First-principles data

When C₁₀H₇N₃ (P-1) (biaxially strained by +1.2% in the (010) plane) is calculated with rVV10, the cell volume per atom is 10.1 A^3/atom. When unstrained C10H7N3 (P-1) is measured, the volume is 10.56 Å³/atom (293 K, diffraction).
We ran r2SCAN+rVV10 on the tungsten sulfide WS₂ (Pa-3) and found that its average DOS within approximately ±0.4 eV of the Fermi level is 0.991 states/eV per atom, its GH is 64.69 GPa, its E_VRH is 171.2 GPa, its energy difference ΔE with respect to the trigonal prismatic 2H phase is 694.5 meV atom⁻¹, its νH is 0.323 and its polycrystalline longitudinal sound velocity is 5.537 km/s. In the lab, WS2 (P63/mmc) shows a Young's modulus of 302.4 GPa (monolayer).
When Zn₂Hg₂S₃Te (R3m) is calculated with PET-MAD-S 1.6 (machine-learned potential), the C44 is 16.66 GPa, the νH is 0.352, the polycrystalline longitudinal sound velocity is 3.582 km/s, the polycrystalline shear wave velocity is 1.713 km/s and the Debye temperature from elastic wave velocities is 196.1 K.
We ran DFT-PBEsol on the Ni-Au-Ag-In compound NiAuAgIn₂ (P3m1) (uniaxially strained by -3% along [11-20]) and found that its average DOS within approximately ±0.2 eV of the Fermi level is 0.465 states/eV per atom, its energy difference ΔE with respect to the unstrained lattice is 1.356 meV atom⁻¹ and its applied uniaxial stress (σ > 0 for tension) is -0.509 GPa.
When the W-Co-Pt compound WCoPt₆ (Fmmm) is calculated with DFT-PBEsol, the cell volume per atom is 14.5 A^3/atom.
When the titanium palladium nickel silicide Ti₂PdNiSi₄ (Pm) (uniaxially strained by -3.6% along [010]) is calculated with hybrid DFT (HSE06), the cell volume per atom is 13.6 A^3/atom.
We ran r2SCANh on rhombohedral Lu₆MoO₁₂ and found that its computed E_gap is 3.30 eV.
When the magnesium tin sulfide MgSnS₂ (Pmmm) is calculated with DFT (r2SCAN), the enthalpy of formation is -0.96 eV atom⁻¹.